| Compound | Symmetry | System | Method | Remark | Result | experimental value |
|---|---|---|---|---|---|---|
| Y$_{27}$SnN$_{26}$ | Fm-3m | - | r²SCANh | the magnetic order is undecided | net moment 0.02 μB per atom | - |
| Fe(SCN)$_2$ | C2/m | - | r²SCAN+rVV10 | - | energy of formation 0.11 eV per atom | - |
| Sr$_3$ZnTa$_2$O$_9$ | P-3m1 | - | DFT-HSE06 | - | net moment 0.00 μB per atom | - |
| ScZr$_4$N$_5$ | C2/m | neutral N monovacancy ($\mathrm{V_{N}}$), N-rich conditions | DFT-r2SCAN | - | defect formation energy 3.62 eV | - |
| Mg$_2$SeS | P-4m2 | - | DFT-r2SCAN | - | energy of formation -1.55 eV per atom | - |
| Fe$_2$Co$_{13}$(40-1) surface | C2/m | - | DFT-r2SCAN | - | work function 4.70 eV | - |
| BiMnVO5 | P-1 | (100) surface | r²SCAN+U | - | ionization potential 4.83 eV | - |
| inverse trirutile Cr2WO6 | P42/mnm | (110) surface | DFT-r2SCAN | with the H2O and NH3 split | adsorption energy of H2O on a metal or metalloid ion less that of NH3 -0.36 eV | - |
| PbMn$_{24}$Si$_7$O$_{32}$F$_{16}$ | Cm | - | r²SCAN+U | - | density 4.30 g/cm³; energy above competing phases 41 meV/atom | - |
| Zn$_8$Ge$_4$Si$_4$P$_{15}$N | P1 | - | r²SCANh | - | volume 18.7 Å³ per atom | - |
| Cu$_3$VTe$_2$Se$_2$ | Cmm2 | - | r²SCAN+rVV10 | - | volume 23.1 Å³ per atom | - |
| chalcopyrite AgGaSe$_2$ | - | - | r²SCAN+rVV10 | - | energy of the cheapest swap of two unlike atoms 1.55 eV | - |
| HfBeBi(010) surface | Cmcm | - | r²SCAN+rVV10 | - | work function 4.23 eV | - |
| Sc2Pt | Pnma | - | DFT-r2SCAN | - | volume 20.4 Å³ per atom | volume 20.24 Å³/atom (diffraction) |
| Lu2CSe | R-3m | - | DFT-r2SCAN | - | bulk modulus 111 GPa | - |
| V$_{12}$Al$_3$C$_8$ | P6$_3$/mcm | - | DFT-r2SCAN | - | shear modulus 160 GPa; Young's modulus 383 GPa | - |